DFT results

compound, space group, case, functional, remark, result, experiment
CsBaTeF, P4/nmm, -, SCAN0, -, volume 34.0 Å³ per atom, -
La2Ag4ZnGa3, P-4m2, -, EV93, -, density of states within about 0.4 eV of the Fermi level 0.655 states/eV per atom, -
Sb4SiS8, F-43m, -, GGA-PBEsol, -, onset of strong absorption (10 per μm) 1.806 eV; reflectance at 589 nm 38.90 %; refractive index at 589 nm 4.195; extinction coefficient at 589 nm 0.689; refractive index at 193 nm 1.313; extinction coefficient at 193 nm 1.806, -
Al4As3Sb, Amm2, "P_Sb, 1 out of 4", SCAN+rVV10, doubtful: it includes the strain energy of another functional's geometry, substitution energy -1.22 eV, -
monoclinic zinc diarsenide, -, "Tl_Zn (site 2 of 2), 12.5% Tl doping", HSE, -, calculated widest gap near the Fermi level 0.628 eV; calculated gap between filled and empty levels 0.000 eV, "undoped ZnAs2 (P21/c): band gap 0.98 eV (300 K, exciton line in transmission plus binding energy)"
Cd3Hg3S4Te2, P3m1, "As substituting for Te (site 1 of 2), 1 in 6", HISS, doubtful, net spin moment of the cell 0.000 μB; largest spin moment on one atom 0.023 μB, -
niobium monosulfide, P-3m1, "Ti_Nb, 1 out of 18", PET-MAD-S 1.6 (machine-learned potential), -, substitution energy -1.02 eV, -
Zn4S3Te, R3m, "V_Zn^0 (site 1 of 4), periodic cell with 32 atoms", r²SCAN+D4, doubtful, net spin moment of the cell 0.222 μB; largest spin moment on one atom 0.048 μB, -
Sc2AlInN4, Pm, -, GAM, -, hole mass (harmonic mean over directions) 2.391 m_e; shear modulus (Hill average) 58.23 GPa; Young's modulus (Hill average) 152.7 GPa; highest zone-centre vibration of the computed cell 637.6 cm⁻¹; Poisson's ratio (Hill average) 0.311; longitudinal speed of sound in a polycrystal 7.067 km/s, -
PuBi, Fm-3m, -, r²SCAN, not the ground state, volume 33.9 Å³ per atom, -
In7Al, Fm-3m, "V_In^0 (next to 2 Al and 10 In), periodic cell with 32 atoms", GGA-PBEsol, doubtful, density of states within about 0.4 eV of the Fermi level 0.553 states/eV per atom, -
calcium tellurate, Pbcn, "Cu_Ca, 1 out of 8", r²SCAN+D3(BJ), -, net spin moment of the cell 1 μB; largest spin moment on one atom 0.712 μB, -